DFT results

## CrSnO4 [I-4m2], neutral Sn vacancy, 30-atom cell, from the pure elements
DFT (PBEsol) results
ΔE_f: 4.18 eV

## Mo1 Ta3 [Pmma], (100) slab, thickness t = 11.5 Å
vdW-DF-cx results
near-Fermi-level density of states (DOS, window half-width ≈ 0.2 eV): 1.125 states/eV per atom

## In1 Mg2 Pd9 [P4/mmm], substitutional Al impurity at the In site, 1/4 substitution
r2SCAN meta-GGA results
near-Fermi-level density of states (DOS, window half-width ≈ 0.4 eV): 0.782 states/eV per atom

## Co4 Fe4 Ni1 Pt1 [Amm2]
PET-OMat-S (machine-learned potential) results
bulk elastic modulus: 146 GPa

## Cu2 O2 Sr1 [I41/amd], substitutional Ir impurity at the Sr site, dopant: Ir, 10%
r2SCAN meta-GGA results
total magnetic moment per cell: 3 μB

## Cd5 S1 Se2 Te2 [Cm]
r2SCAN meta-GGA results
electron band mass: 0.10 m0

## Co11 Cu3 Fe1 Ni3 [P31m], pair arrangement: intermediate
HISS results
remark: doubtful: it includes the strain energy of another functional's geometry
pair binding energy (negative = bound): 0.332 eV

## Pb5 S2 Se1 Te2 [Imm2], (010) slab, thickness t = 6.2 Å
DFT-LDA results
IP: 4.66 eV

## Co3 Mo1 Pt4 W1 [Cm]
r2SCAN meta-GGA results
remark: doubtful
bulk elastic modulus: 254 GPa

## Au1 Ca1 Ga1 [C2/m], (110) slab, thickness t = 7.8 Å
r2SCAN meta-GGA results
avg. NN distance r_NN: 2.702 Å
vertical distance between the film's topmost and bottommost nuclei: 6.586 Å
min. internuclear distance: 2.518 Å

## thorium disulfide (ThS2) [Fm-3m], neutral Th-site vacancy, 48-atom supercell, S-rich conditions
DFT (PBEsol) results
ΔE_f: 4.76 eV

## Pt2 Y1 Zn1 [P4/mmm], neutral Y-site vacancy, 32-atom cell, μ_i = μ_i(pure element)
PET-MAD-S 1.6 (machine-learned potential) results
ΔE_f: 3.36 eV

## Cu8 Ni4 Y1 [C2/m], neutral H interstitial, 26-atom cell, μ_i = μ_i(pure element)
HSE06 hybrid DFT results
remark: doubtful: it includes the strain energy of another functional's geometry
ΔE_f: 0.02 eV

## S3 Se1 Sn2 [P3m1], substitutional Sb impurity at the Sn site (next to 6 S), 1/8 substitution
r2SCAN+rVV10 results
remark: doubtful: it includes the strain energy of another functional's geometry
substitution energy: 1.23 eV

## Al1 In3 Sb4 [R3m], substitutional Si impurity at the Sb site (site 4 of 4), 1/16 substitution
r2SCAN meta-GGA results
substitution energy: 1.20 eV

## Ni1 Si8 Ti4 Zr3 [Pm], neutral Ti-site vacancy (7-fold site), 32-atom supercell
OFR2 results
near-Fermi-level density of states (DOS, window half-width ≈ 0.4 eV): 0.529 states/eV per atom

## Ge1 Mg1 Yb1 [Pnma], neutral Mg on the Ge site, 24-atom cell, μ_i = μ_i(pure element)
r2SCAN meta-GGA results
remark: doubtful
ΔE_f: 2.81 eV

## CoCu3Al6 [P3m1]
EAM (force field) results
cell volume per atom: 15.8 A^3/atom

## F1 Nb1 O3 Rb2 [I4mm]
GAM results
one-third of the trace of the high-frequency dielectric tensor: 3.740
static refractive index n(0) averaged over directions: 1.934
optical anisotropy Δn (n_e − n_o): -0.364

## B2 Ba1 Ga2 O7 [Cmcm], neutral B-site vacancy, 24-atom supercell
r2SCAN+D3(BJ) results
total magnetic moment per cell: 3 μB

## Mg1 O5 V2 [Cmcm], substitutional Cd impurity at the vanadium site, dopant: Cd, 12.5%
r2SCAN meta-GGA results
total magnetic moment per cell: 5 μB
largest single-site spin moment (m_max): 0.972 μB

## C2 Si7 Sn1 [Cm], neutral Li interstitial, 30-atom supercell
r2SCAN meta-GGA results
maximum host-atom displacement: 0.170 Å

## Al1 Ga2 In4 O12 Sc1 [P1]
MACE-MPA-0 (machine-learned potential) results
cell volume per atom: 12.6 A^3/atom

## Cu1 In1 Pt2 [I4/mmm], (100) slab, thickness t = 8.1 Å
BLYP results
near-Fermi-level density of states (DOS, window half-width ≈ 0.2 eV): 0.419 states/eV per atom

## Br1 Ca2 Cl1 F1 H1 [I212121]
SevenNet-0+D3(BJ) (machine-learned potential) results
remark: doubtful: it relaxed to a cell whose proportions differ from the given one's by over 8%
Hill shear modulus: 21.35 GPa
E_VRH: 55.28 GPa
frequency of the highest optical mode at Γ in the computed cell: 1057 cm^-1
ΔE_mix vs. P-4m2 Ca2HFBr2 and P-4m2 Ca2HFCl2: 10.97 meV atom⁻¹
Poisson's ratio from the Hill-averaged bulk and shear moduli: 0.294

## Ag5 Au2 Zn4 [C2/m], substitutional Ni impurity at the Zn site (next to 7 Ag, 2 Au and 3 Zn), 1/12 substitution
r2SCAN meta-GGA results
lattice parameter a: 9.165 Å
lattice constant b: 4.043 Å
c lattice constant: 9.706 Å
mean dopant-site bond length (CN = 12): 2.775 Å
relative variation of the volume per atom: -0.626 %

## As3 B2 In2 Sb1 [Cm], (010) slab, thickness t = 9.3 Å
DFT (PBEsol) results
conduction band minimum below the vacuum level: 4.41 eV

## Mo2STe3 [C2/m], sheet, 4 layers
r2SCAN meta-GGA results
conduction band minimum below the vacuum level: 3.81 eV

## AlGa3Ge4O14 [P1]
SevenNet-l3i5 (machine-learned potential) results
formation energy from the elements: -1.85 eV atom⁻¹

## Ca2 Cd1 Pt2 [Immm], (010) slab, thickness t = 11.6 Å
BEEF-vdW results
vacuum work function: 3.61 eV

## Ca1 Cl1 Fe1 O2 [C2/m]
DFT (PBEsol) results
cell volume per atom: 15.6 A^3/atom
measured: volume 16.21 Å³/atom (diffraction)

## stannite copper cadmium tin sulfide, substitutional Ge impurity at the Cd site, 1/4 substitution
r2SCAN meta-GGA results
median photon energy hν for optical transitions: 4.169 eV